[DFT-PBEsol] ZnCdMgS₃ [No. 156]: elastic Debye temperature = 281.9 K
[DFT-PBEsol] MnSe [No. 225]: density of states within about 0.2 eV of the Fermi level = 0.654 states/eV per atom, mean Fermi velocity = 5.751 10⁵ m/s, spin polarisation near the Fermi level = -29.11 %, largest spin moment on one atom = 3.851 μB
[PET-MAD-S 1.6 (machine-learned potential)] Ga4Al2P5As [Pmm2] (remark: without LO-TO splitting): highest zone-center phonon frequency = 460 cm⁻¹
[DFT-r2SCAN] NbTi₂ZrHfN₅ [No. 44]: lattice constant a = 3.121 Å, lattice constant b = 4.422 Å, lattice constant c = 15.58 Å, density = 8.161 g/cm³, mean distance to the nearest neighbour = 2.178 Å, shortest distance from Hf to its first shell of neighbours = 2.171 Å
[PET-OMat-S (machine-learned potential)] marcasite FeS2 [Pnnm], -0.8% uniaxial strain along [001]: volume = 13.5 Å³ per atom [measured: unstrained FeS2 (Pnnm): volume 13.61 Å³/atom (diffraction)]
[DFT-r2SCAN] GeSb₂Se₂Te₂ [No. 119]: volume = 29.4 Å³ per atom
[revPBE] ZrGeO₄ [No. 119] (remark: doubtful): hole mass (harmonic mean over directions) = 5.667 m_e
[RPBE] H2SiMoO6 [R-3]: calculated smallest direct gap = 1.618 eV
[SevenNet-0 (machine-learned potential)] Al₂CuIr [No. 156]: formation energy = -0.20 eV per atom
[DFT-PBEsol] TiFe3N [Pm-3m]: calculated band gap = 0.00 eV
[MACE-MPA-0+D3(BJ) (machine-learned potential)] chalcopyrite GaCuSe₂, +1.5% biaxial strain in the (001) plane, other dimensions held (remark: without LO-TO splitting): highest zone-center phonon frequency = 227 cm⁻¹ [measured: unstrained GaCuSe2 (I-42d): highest zone-centre phonon 257 cm⁻¹ (polarised infrared reflectivity)]
[DFT-PBEsol] Ti₃SrBa₂O₉ [No. 65], -0.8% uniaxial strain along [100]: energy relative to the unstrained cell = 0.812 meV/atom, uniaxial stress, positive in tension = -2.368 GPa